Calculated properties

hexagonal Hf4ZnInC2 in #187 was studied in PET-MAD-S 1.6 (machine-learned potential), where its bulk modulus equals 122 GPa.
Within r2SCAN, a (10-10) slab of rhombohedral Y4Ag2ZnAl in #166 (film thickness 4.4 Å) is found to have a work function of 3.21 eV.
The (111) surface of Mg3Ga in Pm-3m (12.4 Å film) was studied in optB86b-vdW, where its calculated band gap equals 0.00 eV.
monoclinic Pb2Zr3O8 in #12 was studied in MACE-MPA-0 (machine-learned potential), where its elastic Debye temperature equals 274.3 K.
Within PBEsol+DMFT, Va_{Fe} (q = 0) (site 1 of 2) in hexagonal FeNi2 in #189 (calculated in a cell of 27 atoms) is found to have a largest lasting moment of a d shell in the paramagnet of 2.567 μB and a largest instantaneous moment of a d shell of 2.779 μB.
A (001) slab of tetragonal Ga2Al in #123 (film thickness 12.2 Å) was studied in r2SCAN (remark: doubtful), where its density of states within about 0.2 eV of the Fermi level equals 0.316 states/eV per atom.
Within LDA, ZrTiV2N4 in R-3m (remark: doubtful: it includes the strain energy of another functional's geometry) is found to have a formation energy of -1.71 eV/atom.
Within r2SCAN, a slab cut parallel to the (110) plane of LaYInGa (roughly 8 Å in thickness, outermost In sites occupied by Sn) is found to have a work function of 3.79 eV.
Within LDA (VWN), a (110) slab of monoclinic Pt2Pd2Sn in #12 (film thickness 10.2 Å) is found to have a density of states within about 0.2 eV of the Fermi level of 0.826 states/eV per atom.
Within HSE06, the (100) surface of Ru3Rh in Imm2 (5.4 Å film) is found to have a work function of 4.55 eV.
Within PBEsol, In_{Ca} in orthorhombic CaV2O5 in #59 (1 of 4 replaced) is found to have a lattice constant a of 3.599 Å, a lattice constant b of 11.25 Å, a lattice constant c of 4.904 Å, a mean distance from the doped site to its 8 nearest neighbours of 2.639 Å and a change in volume per atom of 1.470 %.
Within HSE06, Mg2Hg2ZnS5 in Cm is found to have a calculated widest gap near the Fermi level of 2.138 eV and a calculated gap between filled and empty levels of 2.138 eV.
Within HISS, a (001) slab of orthorhombic TaCo2B4 in #71 (film thickness 6.2 Å) is found to have a density of states within about 0.2 eV of the Fermi level of 0.313 states/eV per atom.
Within r2SCAN, a (110) slab of cubic NaBaHgBi in #216 (film thickness 8.5 Å) is found to have an ionization energy of 3.51 eV.
A (11-20) slab of trigonal ordered CsYS1.5Te0.5 in #156 (film thickness 6.2 Å) was studied in HSE06, where its calculated smallest direct gap equals 2.389 eV.
K_{Ta} (6-fold site) in hexagonal tantalum(III) nitride in #189 (1 of 18 replaced) was studied in r2SCAN, where its lattice constant a equals 5.237 Å, its lattice constant c equals 2.936 Å, its mean distance from the doped site to its 6 nearest neighbours equals 2.346 Å and its change in volume per atom equals 2.320 %.
Within vdW-DF-cx, tetragonal Ba2LaRh in #129 (remark: doubtful: it includes the strain energy of another functional's geometry) is found to have a formation energy of -0.21 eV/atom.
Within HSE03, a (001) slab of tetragonal ScAu4 in #87 (film thickness 6.0 Å) (remark: doubtful: it includes the strain energy of another functional's geometry) is found to have a surface energy of 1.36 J/m2.
Within WC, tetragonal Au4Sn in #87 is found to have a density of states within about 0.4 eV of the Fermi level of 0.297 states/eV per atom.
Within r2SCAN, Fe_{Pb} (q = 0) in monoclinic Sr2FePbO6 in #14 (calculated in a cell of 40 atoms) (remark: not the ground state; doubtful) is found to have a spin polarisation near the Fermi level of 65.88 %.
tetragonal MoRh4 in #87 was studied in optB86b-vdW, where its calculated band gap equals 0.00 eV.
trigonal Nb3Si5C8 in #156 was studied in HSE06, where its density of states within about 0.4 eV of the Fermi level equals 0.250 states/eV per atom.
Within HSE06, a (10-10) slab of hexagonal Zr3CoAl3Sn2 in #189 (film thickness 12.1 Å) (remark: doubtful) is found to have a work function of 3.78 eV.
Within r²SCAN+D3(BJ)-ATM, Mo_{Te} (q = 0) (site 1 of 3) in monoclinic ordered MoS1.25Te0.75 in #6 (24-atom supercell, elemental reference states) is found to have a formation energy of 4.25 eV.
Within optB88-vdW, Cu_{Mo} in rhombohedral MoAl5 in #167 (1 of 8 replaced) is found to have a density of states within about 0.4 eV of the Fermi level of 0.307 states/eV per atom.
Within BEEF-vdW, Al_{Sn} (site 1 of 3) in orthorhombic Ba2CuZn3Sn4 in #21 (1 of 12 replaced) (remark: doubtful) is found to have a density of states within about 0.4 eV of the Fermi level of 0.333 states/eV per atom.
Within HSEsol, Va_{Li} (q = 0) in tetragonal lithium metagallate in #122 (calculated in a cell of 32 atoms) is found to have a calculated widest gap near the Fermi level of 3.738 eV, a calculated gap between filled and empty levels of 0.000 eV, a net spin moment of the cell of 1 μB and a largest spin moment on one atom of 0.245 μB. Experiment gives undoped LiGaO2 (Pna21) a band gap of 5.6 eV (powder, optical band gap).
Rb substituting for K (site 1 of 2) in K2ScTlCl6 in R3 (1 in 8) was studied in PBEsol, where its substitution energy equals -0.03 eV.
Within r2SCAN, tetragonal Cu4In5Sn3 in #121 is found to have a calculated band gap of 0.00 eV.
Within HSE12s, orthorhombic Ti3MoC3 in #63 is found to have a calculated band gap of 0.00 eV.
A 2D sheet of monoclinic ordered Hf0.5Zr0.25Ti0.25S2 in #6 (2-layer) was studied in r²SCAN+D3(BJ), where its ionization energy equals 6.55 eV.
Within r2SCAN, a (101) slab of tetragonal Ir2Rh in #123 (film thickness 10.5 Å) is found to have a density of states within about 0.2 eV of the Fermi level of 1.113 states/eV per atom.